When tetragonal BiOCl is calculated with DD-RSH-CAM with spin-orbit coupling, the calculated electronic band gap is 3.76 eV. Measurements on it find a band gap of 3.4 eV (matlockite (PbFCl type), approximate). When Rh3Zn2Al2 [I4/mmm] is calculated with DFT (r2SCAN), the calculated electronic band gap is 0.00 eV. When RbGaO2 [Pna21] is calculated with DFT (r2SCAN), the calculated electronic band gap is 3.78 eV. We ran DD-r²SCANH with spin-orbit coupling on SbF3 [C2] and found that its calculated electronic band gap is 7.74 eV. Measurements on SbF3 (Ama2) find an optical gap of 4.3 eV (UV-vis-NIR absorption edge). We ran hybrid DFT (HSE06) on K3NaAu2As2 [P21/m] and found that its calculated electronic band gap is 1.38 eV. We ran DFT (r2SCAN) on CsZn4SnSb2 [P4/mmm] and found that its calculated electronic band gap is 0.00 eV. When Ca3N2H4 [R-3m] is calculated with hybrid DFT (HSE06), the calculated electronic band gap is 3.19 eV. We ran DFT (PBE) on ThPtAu [P-6m2] and found that its calculated electronic band gap is 0.00 eV. We ran hybrid DFT (HSE06) on alpha-LiSiON and found that its calculated electronic band gap is 7.21 eV. We ran hybrid DFT (HSE06) on HgSb2S4 [C2/m] and found that its calculated electronic band gap is 1.83 eV. When BN [P-6m2] is calculated with hybrid DFT (HSE06), the calculated electronic band gap is 5.72 eV. As measured, BN (P-6m2) has an optical gap of 6.04 eV (deep-UV cryogenic micro-photoluminescence of the exciton). We ran r²SCAN+rVV10 on K2AuP [Cmcm] and found that its calculated electronic band gap is 1.11 eV. We ran hybrid DFT (HSE06) on Sr3(BO3)2 [R-3c] and found that its calculated electronic band gap is 6.29 eV. We ran DD-r²SCANH with spin-orbit coupling on CsAgF6 [R-3] and found that its calculated electronic band gap is 5.70 eV. When Tl2PbZrS4 [C2/c] is calculated with hybrid DFT (HSE06), the calculated electronic band gap is 1.49 eV. We ran hybrid DFT (HSE06) on GeClF [P21/c] and found that its calculated electronic band gap is 4.66 eV. We ran DD-r²SCANH with spin-orbit coupling on Na2TlAgF6 [R3] and found that its calculated electronic band gap is 6.26 eV. We ran DFT (r2SCAN) on C40 TaSi2 [P6222] and found that its calculated electronic band gap is 0.00 eV. As measured, it has a band gap of 0 eV (a metal, no gap). We ran DFT (r2SCAN) on Sr4GaGe [Cm] (spin polarisation off) and found that its calculated electronic band gap is 0.00 eV. When ThTaN3 [R3c] is calculated with DFT (r2SCAN), the calculated electronic band gap is 2.21 eV. When RbTlBr4 [I41/a] is calculated with hybrid DFT (HSE06), the calculated electronic band gap is 2.91 eV. When LiMgAgSn [F-43m] is calculated with DFT (PBEsol), the calculated electronic band gap is 0.00 eV. When CsBaAs [P4/nmm] is calculated with G0W0 with spin-orbit coupling, the calculated electronic band gap is 1.83 eV. When HfSeS [P3m1] is calculated with hybrid DFT (HSE06), the calculated electronic band gap is 1.43 eV.